Computed values

With AM05, we obtain for RuPtRhAl intermetallic (F-43m) (using the RuPtNiAl cell parameters) (remark: doubtful: the average over energy may be far from the value at the Fermi level itself, and can even change the other way) a density of states within about 0.2 eV of the Fermi level of 1.350 states/eV per atom. Calculations on La2Zr2Se7 (Fd-3m) with HSE06 yield a volume of 28.3 Å³/atom. Calculations on W6Si3C2N (P2) with HSE06 yield a density of states within about 0.4 eV of the Fermi level of 0.337 states/eV per atom. Calculations on A15 Nb3Al (Pm-3n) (at 4.5 GPa) with HISS yield a density of states within about 0.2 eV of the Fermi level of 1.203 states/eV per atom. With r2SCAN, we obtain for In6GaBi (P4/mmm) (+1.5% biaxial strain in the (100) plane) (remark: doubtful) an energy relative to the unstrained cell of 1.613 meV/atom. Calculations on MgSn3N (Pm-3m) with PET-OMat-S (machine-learned potential) (remark: without LO-TO splitting) yield a highest zone-center phonon frequency of 126 cm-1. With rVV10, we obtain for C<sub>17</sub>H<sub>10</sub>N<sub>5</sub>O<sub>8</sub>Se<sub>4</sub> (P-1) a density of 2.283 g/cm³, a mean distance to the nearest neighbour of 1.253 Å, a lattice constant a of 9.383 Å, a lattice constant b of 11.13 Å, a lattice constant c of 11.80 Å and a mean distance from the Se site to its 2 nearest neighbours of 1.896 Å. With MACE-MPA-0 (machine-learned potential), we obtain for Cs2UO2I4 (C2/m) a lowest optical phonon at the zone centre (negative if imaginary) of 23.40 cm⁻¹. With HISS, we obtain for Eu<sub>3</sub>SeSnTe<sub>3</sub> (R3m) a largest spin moment on one atom of 6.973 μB. With r2SCAN, we obtain for Al<sub>4</sub>As<sub>5</sub>In<sub>2</sub>Sb (P3m1) (biaxial ε<sub>∥</sub> = +1%, (0001) plane) a mean electron effective mass of 0.10 m_e. With r2SCAN, we obtain for the bismuth gallium iron oxide BiGa<sub>2</sub>FeO<sub>6</sub> (R3) (remark: not the ground state) a mean electron effective mass of 3.79 m_e. With rev-vdW-DF2, we obtain for BiBr3 (P21/c) (-0.5% uniaxial strain along [010]) a volume of 35.5 Å³/atom. Measurements on unstrained BiBr3 (C2/m) find a volume of 36.37 Å³/atom (diffraction). Calculations on La<sub>6</sub>PSb<sub>3</sub>Se<sub>2</sub> (C2/m) (using the La<sub>6</sub>As<sub>3</sub>PSe<sub>2</sub> cell parameters) with MACE-MPA-0 (machine-learned potential) yield a bulk modulus of 84 GPa. With LDA, we obtain for the neptunium palladium germanide NpPd<sub>2</sub>Ge<sub>2</sub> (I4/mmm) a density of states within about 0.2 eV of the Fermi level of 2.349 states/eV per atom, a spin polarisation near the Fermi level of 67.69 % and a largest spin moment on one atom of 3.492 μB. With OFR2, we obtain for Sr<sub>2</sub>PdAg intermetallic (P4/mmm) a density of states within about 0.2 eV of the Fermi level of 0.499 states/eV per atom and a mean Fermi velocity of 5.659 10⁵ m/s. With HSE06, we obtain for Mn<sub>2</sub>Al<sub>3</sub>Ga<sub>3</sub> intermetallic (C222) ((001) in-plane biaxial strain of +2.4%, no out-of-plane cell relaxation) a net magnetic moment of 0.94 μB/atom. Calculations on the sodium iron fluoride NaFeF<sub>6</sub> (R-3) with PET-OMat-S (machine-learned potential) (remark: without LO-TO splitting) yield a highest zone-center phonon frequency of 613 cm-1. Calculations on the cadmium fluoride CdF<sub>2</sub> (Pnma) (biaxial ε<sub>∥</sub> = +1%, (010) plane) with HSE06+BSE yield a refractive index at 589 nm with excitons of 1.723. In the lab, unstrained CdF2 (Fm-3m) shows a refractive index of 1.56 (at 589 nm, 298 K). With vdW-DF3-opt2, we obtain for Hg<sub>2</sub>MgSeTe<sub>2</sub> (P3m1) an elastic constant C44 of 10.47 GPa, a Poisson's ratio (Hill average) of 0.360, a longitudinal speed of sound in a polycrystal of 2.935 km/s, a transverse speed of sound in a polycrystal of 1.371 km/s and an elastic Debye temperature of 143.6 K. Calculations on Al<sub>2</sub>As<sub>7</sub>B<sub>3</sub>Ga<sub>2</sub> (R3m) (biaxial ε<sub>∥</sub> = -1.5%, (0001) plane) with PET-OMAD-S (machine-learned potential) yield a volume of 18.3 Å³/atom. Calculations on the magnesium tin telluride MgSnTe<sub>2</sub> (P4/nmm) with r2SCAN yield a density of 5.591 g/cm³, a mean distance to the nearest neighbour of 2.984 Å, a lattice constant a of 4.403 Å, a lattice constant c of 24.41 Å and a mean distance from the Te site to its 6 nearest neighbours of 3.093 Å. With MS0, we obtain for the gold cadmium indium selenide AuCd<sub>2</sub>InSe<sub>4</sub> (I-42m) a volume of 28.1 Å³/atom. Calculations on Mg2V2O7 (P-1) (-1.5% biaxial strain in the (001) plane) with r2SCAN yield an energy relative to the unstrained cell of 3.175 meV/atom and a mean in-plane stress, positive in tension of -2.887 GPa. Calculations on the strontium rhodium cadmium nitride Sr<sub>2</sub>RhCdN (P4/mmm) (+2% [001] uniaxial strain, lateral dimensions fixed) with r2SCAN yield a density of states within about 0.2 eV of the Fermi level of 0.387 states/eV per atom, an energy relative to the unstrained cell of 6.524 meV/atom and a uniaxial stress, positive in tension of 4.573 GPa. Calculations on Nb3Mn5Co3Ga (P3m1) with OFR2 yield a density of states within about 0.4 eV of the Fermi level of 1.200 states/eV per atom. Calculations on C<sub>7</sub>H<sub>5</sub>IO<sub>2</sub> (P2<sub>1</sub>) (P = 1.5 GPa) with rVV10 (remark: doubtful) yield a mean electron effective mass of 2.50 m_e. With LDA, we obtain for the lithium lutetium sulfide LiLuS<sub>2</sub> (R-3m) (biaxial ε<sub>∥</sub> = -1.5%, (0001) plane) a mean electron effective mass of 0.37 m_e. Calculations on CN<sub>2</sub>Ti<sub>2</sub>W (I4mm) (P = 8 GPa) with HSE06 yield a volume of 9.5 Å³/atom. Calculations on the indium gallium phosphide In<sub>3</sub>GaP<sub>4</sub> (Amm2) (biaxial ε<sub>∥</sub> = +1.5%, (001) plane) with r2SCAN yield a lowest optical phonon at the zone centre (negative if imaginary) of 56.79 cm⁻¹. With r2SCAN, we obtain for delafossite AgInO<sub>2</sub> (R-3m) (+1.12% shear, axes [1-100] and [11-20]) an energy relative to the unstrained cell of 0.339 meV/atom and a shear stress of 0.588 GPa. Calculations on Mo<sub>3</sub>SSe<sub>7</sub>V (Pm) with r²SCAN+D3(BJ) yield a formation energy of -0.79 eV/atom. Calculations on CuPt-ordered AsGa<sub>2</sub>P (P = 1 GPa) with LDA (remark: without LO-TO splitting) yield a highest zone-center phonon frequency of 367 cm-1.